First-principles data

| Formula | Space group | System | Functional | Remark | Result | observed |
|---|---|---|---|---|---|---|
| CSi7 | Pm | - | DFT-r2SCAN | - | D(E) averaged from about 0.2 eV below to about 0.2 eV above EF 0.050 states/eV per atom | - |
| Ba2SiAl | R3m | - | DFT-PBEsol | - | lowest zone-center optical phonon frequency (negative if imaginary) 44.22 1/cm | - |
| SrPd5 | P6/mmm | - | DFT (LDA) | - | atomic volume 17.6 Å^3/atom | volume 18.37 Å³/atom (diffraction) |
| zircon lutetium orthovanadate | - | uniaxial strain ε = +1.2% along [001] | PET-MAD-S 1.6 (machine-learned potential) | - | atomic volume 12.8 Å^3/atom | unstrained LuVO4 (I41/amd): volume 12.80 Å³/atom (298 K, diffraction) |
| ilmenite cadmium metastannate | - | - | MACE-MPA-0 (machine-learned potential) | - | atomic volume 13.5 Å^3/atom | - |
| SrLaPd2As2 | P-3m1 | - | DFT-PBEsol | - | elastic modulus C33 106.5 GPa; elastic modulus C44 33.58 GPa; unscreened plasma energy averaged over polarisation directions 3.493 eV; Drude plasma frequency for light polarized in the basal plane 4.255 eV; unscreened plasma frequency along c 0.614 eV; direction-averaged ρλ 26.46 10⁻¹⁶ Ω m² | - |
| InAu2Sb | R-3m | - | DFT-r2SCAN | - | cell length a 4.183 Å; lattice constant c 18.11 Å; ρ_calc 11.45 g/cc; nearest-neighbor distance averaged over all atoms 2.846 Å | - |
| ScCuNiSn | F-43m | - | DFT-PBEsol | - | Debye temperature (elastic) 337.7 K | - |
| Lu2TaNbO8 | I-4 | - | DFT-PBEsol | - | electron effective mass 2.92 m0 | - |
| Ga3B4P7 | I-4m2 | - | DFT-HSE06 | - | atomic volume 15.0 Å^3/atom | - |
| orthorhombic nickel germanide | Pnma | (010) in-plane biaxial strain of +1.6% | MACE-MPA-0 (machine-learned potential) | - | atomic volume 13.8 Å^3/atom | unstrained NiGe (Pnma): volume 13.40 Å³/atom (diffraction) |
| Hg2ZnSeTe2 | Imm2 | pressurized to 4.5 GPa | Stillinger-Weber (force field) | - | lowest zone-center optical phonon frequency (negative if imaginary) 46.08 1/cm | - |
| Ga2PbTe4 | C2/m | - | DFT-PBEsol | - | lowest zone-center optical phonon frequency (negative if imaginary) 25.09 1/cm | - |
| lanthanum tantalate | Cmc21 | +2% strain along [010], no Poisson relaxation | DFT-PBEsol | - | strain energy per atom 2.239 meV/atom; σ_uniaxial (tensile > 0) 2.584 GPa | - |
| 15R-zinc sulfide | - | - | DFT-PBEsol | - | theoretical band-gap energy 2.14 eV | ZnS (phase not stated): band gap 3.66 eV (direct, bulk) |
| GaSeI | P21/m | - | HSE06+D3 | - | theoretical band-gap energy 1.75 eV | - |
| RuB | P-6m2 | +3.6% biaxial strain in the (11-20) plane | PET-OMAD-S (machine-learned potential) | - | lowest zone-center optical phonon frequency (negative if imaginary) 440.5 1/cm | - |
| MgCdNb2S7 | C2 | - | DFT-PBEsol | doubtful: the cell and its end members may not have kept one structure | excess enthalpy over a mechanical mixture of C2/m Mg2Nb2S7 and C2/m Cd2Nb2S7 3.954 meV/atom | - |
| Mo2IrRh | P4/mmm | - | MS2 | - | D(E) averaged from about 0.2 eV below to about 0.2 eV above EF 0.518 states/eV per atom; Fermi-surface average of vF 6.946 10⁵ m/s | - |
| SrCuZn | P4/nmm | - | DFT-r2SCAN | - | ρ_calc 5.101 g/cc; nearest-neighbor distance averaged over all atoms 2.760 Å; cell length a 4.379 Å; lattice constant c 7.353 Å; mean distance d_avg of the 4 nearest atoms from the Cu site 2.526 Å | - |
| Ba2SrCl6 | P-62m | - | DFT (LDA) | - | elastic modulus C13 34.94 GPa; elastic modulus C33 67.72 GPa; elastic modulus C44 24.43 GPa; Poisson's ratio (Voigt–Reuss–Hill average) 0.309; polycrystalline longitudinal elastic wave velocity vl 4.359 km s⁻¹; aggregate shear-wave velocity VS 2.292 km s⁻¹ | - |
| NbAuAl2 | P4/mmm | - | DFT-HSE06 | - | bulk modulus 155 GPa | - |
| Sc2Au2CdCu | I4/mmm | - | HISS | - | theoretical band-gap energy 0.00 eV | - |
| ordered Mg0.5Zn0.25Cd0.25Te | Pm | (001) in-plane biaxial strain of -2.4% | B1WC | - | theoretical band-gap energy 2.41 eV | - |
| CaNi2AgZn2 | P-3m1 | - | DFT-HSE06 | - | lowest zone-center optical phonon frequency (negative if imaginary) 86.77 1/cm | - |
| Ba2ZrSnO6 | Fm-3m | at 2 GPa | DFT-r2SCAN | without LO-TO splitting | top zone-centre optical mode 793 1/cm | - |
| SnVS3Se | P3m1 | in the SnTaS3Se lattice | r²SCAN+SOC | - | D(E) averaged from about 0.2 eV below to about 0.2 eV above EF 0.462 states/eV per atom; maximum atom-resolved spin moment 1.362 μ_B; maximum absolute m_orb over all atomic sites 0.021 μ_B | - |
| PdNi | Pm-3m | - | r²SCAN+rVV10 | - | net magnetization 0.57 μ_B/atom | - |
| Na2Li2BaP2 | R-3m | - | DFT-PBEsol | - | ρ_calc 2.810 g/cc; nearest-neighbor distance averaged over all atoms 2.797 Å; cell length a 4.497 Å; lattice constant c 26.23 Å; mean distance d_avg of the 14 nearest atoms from the Ba site 3.428 Å | - |
| Sr2MgGa7 | C222 | - | optB86b-vdW | doubtful: it includes the strain energy of another functional's geometry | excess enthalpy over a mechanical mixture of I4/mmm SrGa4 and I4/mmm SrMg4 -43.22 meV/atom | - |
| LiRuF6 | P312 | +3% equibiaxial strain in (11-20), other strain components zero | vdW-DF-C09 | - | net magnetization 0.38 μ_B/atom | - |
| PbCdSe2 | R-3m | - | DFT-PBEsol | - | formation energy from the elements -0.50 eV atom⁻¹ | - |